Crystal & Space group & Case & Functional & Remark & Result & lab value \\
\hline
Ca2NbO4 & I4/mmm & - & r²SCAN & - & near-Fermi-level density of states (DOS, window half-width ≈ 0.2 eV) 0.385 states/eV per atom & - \\
CuAlS$_2$ & R3m & - & r²SCAN & - & median of the energy distribution of optical transitions 6.184 eV & - \\
V$_6$NiSn & Pm$\bar{3}$ & - & SevenNet-l3i5 (machine-learned potential) & without LO-TO splitting & highest optical phonon frequency at Γ 231 cm^-1 & - \\
Nb2VW3 & P4/mmm & - & rev-vdW-DF2 & - & near-Fermi-level density of states (DOS, window half-width ≈ 0.2 eV) 0.695 states/eV per atom & - \\
Hf2ZnO & Cmcm & - & rev-vdW-DF2 & - & near-Fermi-level density of states (DOS, window half-width ≈ 0.2 eV) 0.479 states/eV per atom & - \\
YFeCd5 & P4/mmm & +1.6% biaxial strain in the (110) plane & GGA-PBEsol & not the ground state & mean atomic volume 21.8 A^3/atom & - \\
BAl$_3$N$_2$As$_2$ & Cmm2 & - & PET-OMat-S (machine-learned potential) & - & min. optical phonon freq. at Γ (imag. as negative) -138.3 cm^-1 & - \\
Sc3FeGa3Ge2 & P-62m & -1% biaxial strain in the (10-10) plane & SevenNet-l3i5 (machine-learned potential) & - & total energy per atom referenced to zero strain 1.449 meV/atom; mean in-plane stress (negative in compression) -1.370 GPa & - \\
Mg2PbZnTe4 & Pm & +0.5% uniaxial strain along [100] & HSE & - & photon energy at which the absorption coefficient reaches 10 μm⁻¹ 2.496 eV; reflectance R at λ = 589 nm 27.80 %; index of refraction at 589 nm 3.231; extinction coefficient k at 589 nm 0.019; index of refraction at 193 nm 1.697; extinction coefficient k at 193 nm 2.155 & - \\
Hg$_3$Zn$_2$S$_5$ & I$\bar{4}$m2 & - & r²SCAN & - & mean atomic volume 23.3 A^3/atom & - \\
In$_3$GaP$_4$ & R$\bar{3}$m & under an applied pressure of 6 GPa & GGA-PBEsol & - & calculated band-gap energy 0.00 eV & In0.75Ga0.25P (P63mc): band gap = 1.6 eV (nanostructure, 10 K, photoluminescence assigned to band-to-band emission) \\
Ga$_7$As$_6$Sb & R3m & - & optB88-vdW & doubtful: it includes the strain energy of another functional's geometry & enthalpy of formation -0.29 eV per atom & - \\
HfVS4 & C2/m & on the lattice of HfSnS4 & LDA & - & near-Fermi-level density of states (DOS, window half-width ≈ 0.2 eV) 0.748 states/eV per atom; spin polarization ratio near the Fermi energy 93.59 %; largest local magnetic moment (spin contribution) 1.077 Bohr magnetons & - \\
Pb$_3$Ti$_2$SnO$_9$ & Cm & under uniaxial strain of -1.5% in the [001] direction & GGA-PBEsol & - & m$_h$* (harmonic average over directions) 0.607 m_0; total energy per atom referenced to zero strain 1.874 meV/atom; uniaxial stress (tension positive) -3.006 GPa & - \\
Y$_4$Au$_2$ZnGa & R$\bar{3}$m & - & r2SCAN+rVV10 & - & mean atomic volume 22.8 A^3/atom & - \\
HfSi$_2$O$_6$ & C222 & under an applied pressure of 5 GPa & r²SCAN & - & calculated band-gap energy 5.57 eV & - \\